Crystal	Space group	Case	Theory	Remark	E_f [eV/atom]	measured
AgPb4O4Cl	P4/n	freestanding sheet, 1 layer	MACE-MPA-0 (machine-learned potential)	doubtful: it includes the strain energy of another functional's geometry	-1.06	-
NbW2Si6	C2/m	-	rSCAN	doubtful: it includes the strain energy of another functional's geometry	-0.34	-
Cd5ZnSe3Te3	Cm	-	SevenNet-l3i5 (machine-learned potential)	-	-0.53	-
ZrGa2-type TiAl2	-	-	RPBE	doubtful: it includes the strain energy of another functional's geometry	-0.42	-
BaNi2As2	C2/m	-	DFT (PBE)	-	-0.66	-
RbKLa2Te4	C2/m	-	DFT (PBE)	-	-1.49	-
Al3PAs2	P3m1	-	PBE+D3(BJ)	doubtful: it includes the strain energy of another functional's geometry	-0.46	-
Mn2Fe3Pt3Ni4	Pm	-	DFT (PBEsol)	-	-0.10	-
MnPtS4	-	sheet	MACE-MPA-0 (machine-learned potential)	-	-0.42	-
Ba2TaSnO6	P4/mmm	-	r2SCAN meta-GGA	-	-2.83	-
HfVSe2Te2	Pm	-	DFT (PBE)	doubtful: it includes the strain energy of another functional's geometry	-0.76	-
MoAl2	Cmmm	-	DFT (PBE)	-	-0.17	-
Al6GaBP8	F-43m	-	SevenNet-l3i5 (machine-learned potential)	-	-0.52	-
TaNbS4	P63/mmc	-	DFT-LDA	-	-1.22	-
BaSc2HfO6	Pmc21	-	DFT (PBE)	doubtful: it includes the strain energy of another functional's geometry	-3.28	-
vacancy-ordered double perovskite cesium hexaiodotellurate(IV)	-	-	DFT (PBEsol)	-	-1.04	-
Ba3Zr2TiO9	P-3m1	-	MACE-MPA-0+D3(BJ) (machine-learned potential)	-	-3.41	-
CdCl2-type NiI2	R-3m	sheet, 1 layer	rev-vdW-DF2	not the ground state	-0.34	-
Ge5SiP6	Cm	-	PET-OMat-S+D3(BJ) (machine-learned potential)	-	-0.03	-
Ba3SrS6	Imm2	-	PBEsol+D3(BJ)	-	-2.01	-
HfTaSi	Ima2	-	SevenNet-l3i5 (machine-learned potential)	-	-0.61	-
MoAlB MAB phase	Cmcm	-	MACE-MPA-0 (machine-learned potential)	-	-0.47	formation enthalpy -132 kJ/mol (layered orthorhombic MoAlB, ceramic, 298 K, thermal analysis and calorimetry with literature data for MoB and Al)
cinnabar (HgS)	P3221	-	DFT (PBEsol)	doubtful	-0.21	formation enthalpy -58.16 kJ/mol (298 K, red form)
Ni2GeSi	P21/m	-	r2SCAN meta-GGA	-	-0.36	-
Hf3SnSe8	P-3m1	sheet, 1 layer	PBE+D3(BJ)	-	-0.95	-
Cu4Zn	I4/m	-	r²SCAN+D4	doubtful: it includes the strain energy of another functional's geometry	-0.04	-
MoSTe	-	freestanding sheet	DFT (PBEsol)	-	-0.60	-
LiSc3	Pm-3m	-	PET-OMat-S (machine-learned potential)	-	0.22	-
Zn5HgS4Se2	Cm	-	DFT (PBE)	-	-0.69	-
Mg2ZnCd3O6	Cm	-	SevenNet-0 (machine-learned potential)	-	-1.63	-
tantalum(IV) selenide	P63/mmc	-	PBE+D3(BJ)	-	-0.80	-
CsAuI2Cl	I4/mmm	-	MACE-MPA-0 (machine-learned potential)	-	-0.97	-